{"formula": "rock-salt TiN", "sg": "Fm3̄m", "xc": "CHGNet 0.3.0 (machine-learned potential)", "mean atomic volume [Å³/atom]": 9.6, "measured": "volume = 9.49 Å³/atom (diffraction)"}
{"formula": "RuNiSi2", "sg": "P21", "xc": "SevenNet-l3i5 (machine-learned potential)", "mean atomic volume [Å³/atom]": 12.4}
{"formula": "PbB₂C₂", "sg": "I4/mcm", "xc": "PBEsol", "mean atomic volume [Å³/atom]": 12.5}
{"formula": "zinc-blende AlP", "xc": "LAK", "mean atomic volume [Å³/atom]": 20.8}